DFT results

[PBEsol] ScAlO3 perovskite in Pnma: unit-cell edge length a = 5.226 angstrom, unit-cell parameter b = 7.209 angstrom, c-axis length = 4.925 angstrom; vs expt.: a = 5.232, b = 7.205, c = 4.937 Å (283 K, diffraction, on the paper's own axes)
[PBE] double perovskite Ba2YNbO6: unit-cell edge length a = 8.508 angstrom; vs expt.: a = 8.434 Å (295 K, powder XRD)